First-principles data

formula  space group  system  functional  remark  calculated band gap E_g [eV]  experiment
tetragonal ScRuGa5  P4/mmm, No. 123  -  PBEsol  -  0.00  -
monoclinic Rb2H2Te  C2/c, No. 15  +1.6% (100) biaxial strain  optB86b-vdW  -  2.95  -
rhombohedral Lu2RuNi3  R-3m, No. 166  -1.2% (10-10) biaxial strain  r2SCAN  -  0.00  -
orthorhombic In2Ga2AsSb3  Pmm2, No. 25  -  HSE12s+SOC  doubtful: so small a gap may close between the k-points  0.08  -
cassiterite (SnO2)  -  -  HSE06  -  2.93  band gap 3.8 eV (rutile, powder, UV-vis-NIR diffuse reflectance)
Sc4PdHg  P4/mmm  -  HSE06  -  0.00  -
tetragonal Ta8In  I4/mmm, No. 139  -  HSE06  -  0.00  -
orthorhombic RbNa2AgS2  Pnnm, No. 58  -  HSE06  -  3.11  -
orthorhombic CsNaLi4AsP  Pmm2, No. 25  -  PBEsol  -  0.40  -
LaNiGe  P-6m2  -  HSE06  -  0.00  -
tetragonal Pb2HfO4  P42/mbc, No. 135  -  HSE06  -  3.27  -
tetragonal RbKLi2Se2  P4mm, No. 99  -  PBEsol+D3(BJ)-ATM  -  2.66  -
Cu2MnGeS4  I-4  -  HSE06  -  2.13  Cu2MnGeS4 (Pmn21): optical gap 2.21 eV (from a fit that takes the gap as direct, at an unstated temperature, by diffuse reflectance, on a powder)
gamma-Si3N4  -  +2.4% [001] uniaxial strain, lateral dimensions fixed  LDA  -  3.13  unstrained Si3N4 (c (cubic), Fd-3m): band gap 4.8 eV
orthorhombic K2PtS2  Immm, No. 71  +3% (010) biaxial strain  M06  -  3.39  -
rhombohedral TiNb2C2  R-3m, No. 166  -  r2SCAN+D3(BJ)+SOC  -  0.00  -
rhombohedral CsFeF6  R-3m, No. 166  -  HISS  -  4.91  -
tetragonal NbIrCo2  P4/mmm, No. 123  -0.8% (110) biaxial strain  HSE06  -  0.00  -
LiRhSe2  R-3m  -  PBEsol+DMFT  -  0.94  -
hexagonal SrMg3Cu2  P6/mmm, No. 191  constrained to the SrMg3Ag2 lattice  HSE12  -  0.00  -
monoclinic Mo2WSe6  Cm, No. 8  under an applied pressure of 0.5 GPa  rVV10  -  0.83  -
monoclinic Ag2In2TeS3  C2, No. 5  -  HSE06  -  1.29  -
tetragonal FeAlGe  P4/nmm, No. 129  -  HISS  -  0.00  -
trigonal K2BaMnBr6  P-3m1, No. 164  -  B1WC  -  4.04  -
wurtzite GaP  P63mc  at 2 GPa  GW (G₀W₀@PBE)  -  2.10  GaP (wurtzite, P63mc): band gap 2.13 eV (nanostructure, 4 K)
trigonal SrRuTeO6  P312, No. 149  ε_[0001] = -1.6%, uniaxial  mBJ  -  1.42  -
211 MAX phase V2AlC  -  -1.5% (11-20) biaxial strain  HISS  -  0.00  unstrained V2AlC (MAX phase, P63/mmc): band gap 0 eV (a metal, no gap)
ScZn5  F-43m  on the lattice of ScCu5  HSE06  -  0.00  -
tetragonal Mg2SiGeAs4  I-4, No. 82  -  M06-2X  -  3.84  -
ScHf3Zr2  P-62m  -  PBEsol  -  0.00  -
triclinic AgAlP2Se5S  P1, No. 1  -  GW (G₀W₀@PBEsol)  -  2.24  -
cubic Li2TlAs  Fm-3m, No. 225  -  PBEsol  -  0.00  -